Calculated properties

crystal & symmetry & case & lab value & theory & remark & result \\
\hline
orthorhombic indium vanadate & - & - & highest zone-centre phonon 918 cm⁻¹ (Raman) & DFT-PBEsol & without LO-TO splitting & highest phonon wavenumber at q = 0 (without LO–TO splitting) 929 cm-1 \\
tetragonal AlZrHf2 & P4/mmm & - & - & DFT-PBEsol & - & minimum optical phonon frequency ω_min at the Γ point (imaginary modes negative) 125.2 cm-1; phonon contribution to the basal-plane electrical resistivity at 300 K 33.70 μΩ·cm; phonon contribution to the c-axis resistivity at 300 K 29.59 μΩ·cm; total EPC strength λ 0.394; mean free path of electrons at 300 K 4.834 nm \\
ZnHfN2 & P3m1 & +3% uniaxial strain along [0001] & - & hybrid DFT (HSE06) & - & calculated minimum direct band gap 3.318 eV \\
tetragonal GaCu3S4 & I-42m & - & - & MACE-MPA-0 (machine-learned potential) & - & bulk modulus 73 GPa \\
tetragonal GaTaAs & P4/nmm & - & - & DFT-PBEsol & - & bulk resistivity × MFP, c direction 23.59 10⁻¹⁶ Ω m² \\
rhombohedral Pb3MgS2Se2 & R3m & - & - & hybrid DFT (HSE06) & - & calculated band gap Eg 0.8 eV \\
rhombohedral GaAg2NaCl6 & R3 & - & - & evGW0@r2SCAN & - & calculated band gap Eg 4.7 eV \\
Sr2TeS & P4/mmm & - & - & DFT (r2SCAN) & - & largest normal-mode wavenumber at the simulation cell's Brillouin-zone center 169.7 cm-1; ΔE_mix vs. Fm-3m SrS and Fm-3m SrTe 105.2 meV/atom \\